Calculated properties

With HSE, we obtain for β-Si3N4 (space group P63/m) a computed energy band gap of 5.78 eV. As measured, Si3N4 (amorphous) has a band gap of 5.0 eV (stoichiometric).

With rev-vdW-DF2, we obtain for ordered FeSe0.5Te0.5 (space group P4mm, tetragonal) a ρ_calc of 6.818 g cm⁻³, a mean distance to the closest neighbouring atom of 2.431 angstrom, a unit-cell parameter a of 3.565 angstrom, a lattice parameter c of 6.100 angstrom and a ⟨dNN⟩ (Fe site, 8-fold coordination) of 2.497 angstrom.

Calculations on CrMn3O8 (space group C2/m, monoclinic) with MACE-MPA-0 (machine-learned potential) yield a V/N of 9.8 Å³/atom.

Calculations on a sheet of InS (-0.5% biaxial strain in its plane) with rSCAN yield an electron affinity of 3.69 eV.

Calculations on GeO6Si2 (space group C2, monoclinic) (+3% biaxial strain in the (001) plane, other dimensions held) with GGA-PBE yield a mean distance to the closest neighbouring atom of 1.647 angstrom, a minimum distance from Si to its nearest neighbors of 1.630 angstrom and a distance from Si to its farthest first-shell neighbor of 1.638 angstrom.

With GGA-PBE, we obtain for Au3In (space group Pmmn) a unit-cell parameter a of 4.786 angstrom, a unit cell dimension b of 6.038 angstrom, a lattice parameter c of 5.246 angstrom, a ρ_calc of 15.46 g cm⁻³ and a mean distance to the closest neighbouring atom of 2.957 angstrom. As measured, it has a = 4.746, b = 5.864, c = 5.168 Å (diffraction, on the paper's own axes).

With PET-MAD-S 1.6 (machine-learned potential), we obtain for Al2Ge2LaNa (space group Pmm2, orthorhombic) a G_VRH of 33.71 GPa and an isotropic Young's modulus in the Voigt–Reuss–Hill (VRH) scheme of 83.72 GPa.

Calculations on Au5Sn (space group R32, rhombohedral) (+1% uniaxial strain along [11-20]) with RPBE yield a computed energy band gap of 0.00 eV. Measurements on unstrained Au5Sn (R32) find a band gap of 0 eV (a metal, no gap).